Calculated properties

We ran HSE06@PBE on a Cd2 Mg1 S3(11-20) slab (P3m1) (8.2 Å slab) and found that its ionization energy is 6.85 eV.
When the V_Li^{×} defect (next to 3 Fe, 4 Li, 1 Mo and 5 P) in Fe3 Li4 Mo1 P4 (Amm2) (24-atom supercell) is calculated with DFT-PBE, the mean outward displacement of first-shell atoms from the defect site is -0.024 angstrom and the displacement d_max of the most displaced host atom is 0.109 angstrom.
We ran DFT-PBEsol on the Cl_O defect in nitratine (NaNO3) (4.17% Cl doping) and found that its cell length a is 5.166 angstrom, its c is 16.89 angstrom, its average distance from the dopant site to its nearest neighbor is 2.251 angstrom and its ΔV/V (per-atom volumes) is 5.083 %.
When the V_W^{×} defect in scheelite-type SrWO4 (24-atom supercell) is calculated with DFT-PBE, the mean outward displacement of first-shell atoms from the defect site is -0.478 angstrom and the displacement d_max of the most displaced host atom is 0.565 angstrom.
When a neutral O vacancy (next to 4 Ni and 2 Zn) in ZnNi3O4 (R-3m) (32-atom cell) is calculated with DFT-PBEsol, the total spin moment ms of the cell is 0.000 Bohr magnetons and the largest on-site spin moment is 1.307 Bohr magnetons.
When a cristobalite-type GeO2(001) slab (P4_12_12) (11.0 Å slab) is calculated with HSE06@PBE, the ionization energy is 9.50 eV.
We ran WC on a 2D form of C (R-3m) (1-layer slab) and found that its computed Eg is 0.00 eV. Measurements on C (graphene) find a band gap of 0.0 eV (monolayer, large-area graphene, zero-gap).
When C2 Hf3 N1 (Immm) is calculated with PET-OMAD-S (machine-learned potential), the bulk modulus is 243 GPa.
We ran MACE-MPA-0 (machine-learned potential) on SnCSi6 (Pm) and found that its excess enthalpy over a mechanical mixture of P3m1 SnSi3 and P3m1 CSi3 is 27.11 meV per atom.
When a slab cut parallel to the (001) plane of I1 Li1 (film thickness ~15 Å) is calculated with DFT-PBEsol, the cell length a is 4.183 angstrom, the average nearest-neighbor distance is 2.877 angstrom and the thickness d from the bottommost to the topmost atom is 11.98 angstrom.
When the (11-20) surface of InGaAlAs3 (P3m1) (8.2 Å film) is calculated with DFT (LDA) (remark: doubtful: it includes the strain energy of another functional's geometry), the E_surf is 0.72 J/m^2.
We ran DFT-PBE on a face-centered cubic La(001) slab (10.2 Å slab) and found that its computed Eg is 0.00 eV. When bulk La (Fm-3m) is measured, the band gap is 0 eV (a metal, no gap).
When Co1 Ni2 Si6 (Immm) is calculated with PW91 (remark: doubtful: it includes the strain energy of another functional's geometry), the formation energy from the elements is -0.38 eV atom⁻¹.
We ran PBE+D4 on the V_Ga^{×} defect (site 2 of 3) in Al3 Ga3 P1 Sb5 (P3m1) (36-atom supercell, elemental reference states) (remark: doubtful) and found that its E_f is 1.79 eV.
We ran DFT-PBE on a neutral P-on-Ga antisite (site 2 of 2) in Ga3AlP4 (P-4m2) (32-atom cell, from the pure elements) and found that its E_f is 2.60 eV.
When a neutral S-on-Se antisite (site 1 of 2) in Ga2SeS (P3m1) (32-atom cell, from the pure elements) is calculated with PBE+D4 (remark: doubtful: it includes the strain energy of another functional's geometry), the E_f is -0.36 eV.